First-principles data

Formula	Symmetry	observed	Theory	Volume [Å³/atom]
ScV2Al4	I4/mmm	-	DFT-PBEsol	15.7
Al₃Pd₂Pr₃Pt	P6̄2m	-	DFT-r2SCAN	21.5
TiMoAl6	P4/mmm	-	DFT-r2SCAN	15.1
AsInSZn	R3m	-	DFT-r2SCAN	24.3
Mo6FeNi3N2	P21	-	DFT-r2SCAN	12.2
N₄Ti₆Zn	P6₃/mmc	-	DFT-r2SCAN	11.6
tantalum heminitride	P3̄1m	-	r2SCAN+rVV10	13.2
ordered Hf₀.₈₇₅Ti₀.₁₂₅O₂	P1̄	-	r2SCANh	11.3
Ca3Pb2O7	Cmc21	-	r2SCANh	14.0
ordered HgTe₀.₈Se₀.₂	I4̄	-	r2SCAN+rVV10	33.5
Hf4NbN4	I4/m	-	DFT-r2SCAN	12.6
LaRhGe2	Cmcm	-	DFT-r2SCAN	20.7
KPt₂S₃	R3̄m	volume = 22.63 Å³/atom (diffraction)	DFT-r2SCAN	23.2
Zr2ZnSb3	P-4m2	-	DFT-r2SCAN	22.6
GaLa₃O	Pm3̄m	-	r2SCAN+rVV10	24.8
Al₅CuS₈	P4̄2m	-	DFT-r2SCAN	20.4
AlP₃Si	Pnma	volume = 17.61 Å³/atom (diffraction)	r2SCANh	17.7
AlAsGaP	R3m	-	DFT-r2SCAN	21.6
BaLa2O2	P-3m1	-	DFT-r2SCAN	24.1
CaPbTe₂	I4₁/amd	-	r2SCAN+rVV10	33.3
ilmenite CdTiO3	R-3	volume = 11.85 Å³/atom (diffraction)	r2SCANh	11.7
Cd₄S₂SeTe	I4̄	-	r2SCAN+rVV10	28.0
C1b AuMnSn	-	-	DFT-r2SCAN	21.3
MgO₁₂Ta₄V	P1	-	r2SCAN+U	12.1
barium zinc oxysulfide	Cmcm	volume = 19.47 Å³/atom (240 K, diffraction)	DFT-HSE06	19.6
tricopper nitride	Pm3̄m	volume = 13.87 Å³/atom (diffraction)	DFT-r2SCAN	13.6
Au₂O₁₀Se₃	Cmc2₁	-	r2SCAN+rVV10	14.5
Y2PPo	I41/amd	-	DFT-r2SCAN	27.4
BiSc₃Te₂	R3̄m	-	r2SCAN+rVV10	25.9
CCo₆Ta₂	Fm3̄m	-	DFT-r2SCAN	11.0
Al₂AsCuSe₂	I4̄m2	-	DFT-HSE06	22.3
FeB-type YPt	Pnma	-	r2SCAN+rVV10	21.8